Calculations on ScCoAl₅ (No. 123) with r2SCAN+rVV10 (remark: doubtful: it includes the strain energy of another functional's geometry) yield an E_form of -0.5 eV atom⁻¹.
With OFR2, we obtain for La₄Ru₄Si₃Ge (No. 107) a D(E) averaged from about 0.4 eV below to about 0.4 eV above EF of 0.687 states/eV per atom.
Calculations on CsZn₄BiAs₂ (No. 123) (under uniaxial strain of -2% in the [001] direction) with HSE06 yield a volume per atom of 26 Å³/atom.
With PBEsol, we obtain for NbNiCo4 (F-43m) a lowest zone-center optical phonon frequency (negative if imaginary) of 80.08 cm^-1.
With HSE06, we obtain for SbAlPAs (No. 115) (remark: without LO-TO splitting) an ω_max(Γ) of 382 cm^-1.
With PBEsol+D3(BJ), we obtain for Cs₂NaAlBr₆ (No. 225) an average electronic part of the relative permittivity of 3.290, a mean long-wavelength refractive index of 1.814 and a ne − no of 0.000.
With vdW-DF, we obtain for In2GaAlAs3P (Cm) a calculated VBM–CBM gap of 0.0 eV.
With HSE06, we obtain for Sr₂Al₃Ge (No. 25) a calculated VBM–CBM gap of 0.0 eV.
Calculations on ZnGeTeO6 (P312) with AK13 yield an average electron effective mass of 0.35 m0.
With PBEsol, we obtain for LaSeCl (Pnma) a volume per atom of 24 Å³/atom.
With HSE06+BSE, we obtain for Rb₂SeCl₆ (No. 225) (using the Rb₂SnCl₆ cell parameters) an exciton binding energy (lowest direct state) of 1.149 eV and an excitation energy of the lowest-lying bright excitonic state of 2.672 eV.
With WC, we obtain for InTe (No. 225) (biaxially strained by -2.4% in the (111) plane) a D(E) averaged from about 0.2 eV below to about 0.2 eV above EF of 0.468 states/eV per atom and an average vF of 9.862 10⁵ m/s.
Calculations on Al₂Ga₂SnSb₂Te (No. 5) with r2SCAN+rVV10 (remark: doubtful: it includes the strain energy of another functional's geometry) yield a mixing enthalpy with respect to I4̄2m Ga₄SnSb₂Te and I4̄2m Al₄SnSb₂Te of 1.172 meV/atom.
With PET-MAD-S 1.6 (machine-learned potential), we obtain for Zr4V4Sn3Ge (I4mm) a transverse elastic wave velocity in the polycrystal of 2.582 km/s and a Debye temperature from elastic wave velocities of 322.2 K.
With PBEsol, we obtain for Zr₂Bi (No. 139) (using the Ti₂Bi cell parameters) a lowest zone-center optical phonon frequency (negative if imaginary) of 60.81 cm^-1.
With r2SCAN, we obtain for VRh₃ (No. 221) (under uniaxial strain of -1.5% in the [111] direction) a lowest zone-center optical phonon frequency (negative if imaginary) of 124.7 cm^-1.
With HSE06+D3, we obtain for AgNCO (No. 11) (ε_biax = +2% in the (001) plane, all other strains zero) a calculated VBM–CBM gap of 4.5 eV.
Calculations on PtIn (No. 166) with PET-OMAD-S (machine-learned potential) yield a max. Γ phonon freq. (computed cell) of 153.4 cm^-1.
With optB86b-vdW, we obtain for Hg₃STeSe (No. 9) (remark: doubtful: it includes the strain energy of another functional's geometry) an E_form of -0.1 eV atom⁻¹.
With MS1, we obtain for Ba₄SiGeO₈ (No. 31) (under 16 GPa pressure) a volume per atom of 14 Å³/atom.
With PBEsol, we obtain for Ir₇Al (No. 225) a bulk resistivity at room temperature of 9 uOhm cm.
Calculations on Ti₄Cd (No. 69) with r2SCAN yield a crystallographic density Dx of 5.662 g/cm^3, a mean distance to the closest neighbouring atom of 2.861 Å and a mean Cd–neighbor distance (12 nearest neighbors) of 3.023 Å.
With PBEsol, we obtain for PbGeSeTe (R3m) an average electron effective mass of 0.15 m0.
With r2SCAN, we obtain for MgLuAlO₄ (No. 74) a lowest zone-center optical phonon frequency (negative if imaginary) of 75.14 cm^-1, an average electronic part of the relative permittivity of 3.341 and a mean long-wavelength refractive index of 1.828.
Calculations on CoZn3Te4 (P-42m) with r2SCAN yield an average electron effective mass of 1.26 m0.
Experiment gives LaMn2Si2 (I4/mmm) a net moment of 0.688 μB/atom (give or take 0.08, the ferromagnetic component of a canted order, at 3 K, by neutron diffraction, on a powder). Calculations on LaMn₂Si₂ (No. 139) with TM yield a magnetic moment per atom of 0.8 μ_B/atom.
With AM05, we obtain for TiAs (No. 187) (biaxially strained by -2% in the (0001) plane) a D(E) averaged from about 0.2 eV below to about 0.2 eV above EF of 1.020 states/eV per atom, an average vF of 2.392 10⁵ m/s, a degree of spin polarisation around EF of -21.81 %, a largest on-site spin moment of 0.436 μ_B, a strain-induced change in total energy of 6.480 meV/atom and an average of the two in-plane principal stresses (tension taken as positive) of -2.861 GPa.
With AM05, we obtain for TiRuW₂N₄ (No. 38) a D(E) averaged from about 0.2 eV below to about 0.2 eV above EF of 0.458 states/eV per atom.
With HSE12, we obtain for Sc₂PN (No. 123) (under 3 GPa pressure) a calculated VBM–CBM gap of 0.0 eV.
Calculations on Al₃GaP₂Sb₂ (No. 6) with HSE06 yield a calculated VBM–CBM gap of 1.4 eV.
Experimentally, Ba2LaRuO6 (P-1) has an ordered moment of 1.96 μB (powder, for Ru, neutron diffraction). With HLE17, we obtain for Ba₂LaRuO₆ (No. 148) (remark: not the ground state) a largest on-site spin moment of 2.125 μ_B.
With PET-OMAD-S (machine-learned potential), we obtain for Nb₅Zn (No. 189) (using the Zr₅Zn cell parameters) (remark: without LO-TO splitting) an ω_max(Γ) of 127 cm^-1.